First-principles data

In experiments on PbAs2S4 (Pnma), a = 7.89, b = 4.19, c = 19.62 Å (diffraction, on the paper's own axes). In experiments on PbAs2S4 (sartorite, P21/c) at ambient pressure, the density is 5.1 g/cm³ (directly measured, natural mineral). PBE predicts that PbAs$_{2}$S$_{4}$ [Pnma, orthorhombic] (at 2 GPa) has a unit-cell parameter a of 9.054 angstrom, a b-axis length of 3.728 angstrom, a length of lattice vector c of 18.10 angstrom, a density ρ of 5.277 g/cm^3, a mean NN distance of 2.444 angstrom and a distance from sulfur to the closest atom in its first coordination shell of 2.293 angstrom. PBE gives PtCo$_{5}$Ti$_{4}$ [P4/mmm, tetragonal] (+1% biaxial strain parallel to (001)) (remark: doubtful) an E$_{strain}$ of 2.240 meV per atom. PBEsol predicts that Cs$_{2}$SeBr$_{6}$ [Fm$\bar{3}$m, cubic] has a lowest q = 0 optical phonon frequency ν$_{opt}$ (minus sign if imaginary) of 37.94 1/cm, an average ε$_{∞}$ of 4.501, a direction-averaged n(0) of 2.122 and a linear birefringence (e-ray index minus o-ray index) of 0.000. PET-MAD-S 1.6 (machine-learned potential) gives NbV$_{2}$CN$_{2}$ [Immm, orthorhombic] a formation energy per atom of -1.0 eV/atom. PBE predicts that NiAuFe$_{2}$ [P2/m, monoclinic] has an average DOS within approximately ±0.2 eV of the Fermi level of 0.858 states/eV per atom, a mean Fermi velocity ⟨v$_{F}$⟩ of 3.390 10⁵ m/s, a spin polarisation near the Fermi level of -61.56 % and a maximum site-projected spin moment of 2.799 Bohr magnetons. LDA predicts that a two-dimensional structure of CrSe$_{2}$ (uniaxial ΔL/L$_{0}$ = +1% along the in-plane direction orthogonal to a shortest lattice vector) has an E$_{vac}$ − E$_{F}$ of 5.7 eV. PBEsol gives ordered Hf$_{0.5}$Zr$_{0.5}$GeO$_{4}$ [Cm, monoclinic] (same cell size and shape as HfZrTi$_{2}$O$_{8}$) (remark: without LO-TO splitting) a highest-frequency Γ mode without LO–TO splitting of 813 1/cm. PBEsol gives TiSi$_{2}$O$_{6}$ [C2, monoclinic] (+1% biaxial strain parallel to (100)) a lowest q = 0 optical phonon frequency ν$_{opt}$ (minus sign if imaginary) of 74.44 1/cm, an average ε$_{∞}$ of 2.857 and a direction-averaged n(0) of 1.690.